First-principles data

TlScTe$_{2}$ (P4/mmm) was studied in PET-OMat-S (machine-learned potential) (remark: without LO-TO splitting), where its highest-frequency Γ mode without LO–TO splitting equals 99 1/cm.
Within SevenNet-0+D3(BJ) (machine-learned potential), ordered Hf$_{0.25}$Zr$_{0.25}$Ti$_{0.5}$Se$_{2}$ (Cmm2) (remark: without LO-TO splitting) is found to have a highest-frequency Γ mode without LO–TO splitting of 255 1/cm.
Within MACE-MPA-0 (machine-learned potential), Zn2SeTe (P-6m2) (remark: without LO-TO splitting) is found to have a highest-frequency Γ mode without LO–TO splitting of 154 1/cm.
half-Heusler ScNiSb (F-43m) was studied in r²SCAN (remark: without LO-TO splitting), where its highest-frequency Γ mode without LO–TO splitting equals 244 1/cm.
Within GGA-PBEsol, ThGa$_{2}$ (I4$_{1}$/amd) (-0.8% biaxial strain in the (001) plane) (remark: without LO-TO splitting) is found to have a highest-frequency Γ mode without LO–TO splitting of 269 1/cm.
Within PBEsol+D3, cubic InAs (F$\bar{4}$3m) (-4.5% biaxial strain in the (001) plane, other dimensions held) (remark: without LO-TO splitting) is found to have a highest-frequency Γ mode without LO–TO splitting of 252 1/cm. As measured, unstrained InAs (F-43m) has a highest zone-centre phonon of 215 cm⁻¹ (polycrystal, far-infrared reflectivity).
FeS$_{2}$ (Pnnm) (on the lattice of FeSe2) was studied in PET-OMat-S (machine-learned potential) (remark: without LO-TO splitting), where its highest-frequency Γ mode without LO–TO splitting equals 316 1/cm. Measurements on unstrained FeS2 (pyrite, cubic, Pa-3) find a highest zone-centre phonon of 430 cm⁻¹ (single crystal, 300 K, micro-Raman).
Within DFT-LDA, CaCdSi$_{2}$O$_{6}$ (C2/c) (on the lattice of CaZnSi2O6) (remark: without LO-TO splitting) is found to have a highest-frequency Γ mode without LO–TO splitting of 1118 1/cm.
Zn6As3P (R-3m) was studied in PET-MAD-S 1.6 (machine-learned potential) (remark: without LO-TO splitting), where its highest-frequency Γ mode without LO–TO splitting equals 278 1/cm.
Hf$_{3}$Ti$_{3}$AuAl$_{2}$ (Amm2) was studied in MACE-MPA-0 (machine-learned potential) (remark: without LO-TO splitting), where its highest-frequency Γ mode without LO–TO splitting equals 284 1/cm.
Within GGA-PBE, TaMo (Cmmm) (+0.75% biaxial strain in the (100) plane) (remark: without LO-TO splitting) is found to have a highest-frequency Γ mode without LO–TO splitting of 210 1/cm.
ordered Ba$_{0.5}$Sr$_{0.5}$Hf$_{0.5}$Ti$_{0.5}$O$_{3}$ (F$\bar{4}$3m) was studied in SevenNet-l3i5 (machine-learned potential) (remark: without LO-TO splitting), where its highest-frequency Γ mode without LO–TO splitting equals 788 1/cm.
cubic HgTe (F$\bar{4}$3m) was studied in GGA-PBE (remark: without LO-TO splitting), where its highest-frequency Γ mode without LO–TO splitting equals 98 1/cm. Experiment gives HgTe (zinc blende, F-43m) a highest zone-centre phonon of 116 cm⁻¹ (film, 1.5 K, resonant Raman scattering).
Cs$_{2}$TlFeF$_{6}$ (Fm$\bar{3}$m) was studied in DFT-LDA (remark: without LO-TO splitting), where its highest-frequency Γ mode without LO–TO splitting equals 515 1/cm.
Within GGA-PBEsol, GeSi$_{2}$ (Imm2) (at 0.5 GPa) (remark: without LO-TO splitting) is found to have a highest-frequency Γ mode without LO–TO splitting of 482 1/cm.
B2 MgAg (+3% biaxial strain in the (001) plane) was studied in PET-OMAD-S (machine-learned potential) (remark: without LO-TO splitting), where its highest-frequency Γ mode without LO–TO splitting equals 204 1/cm.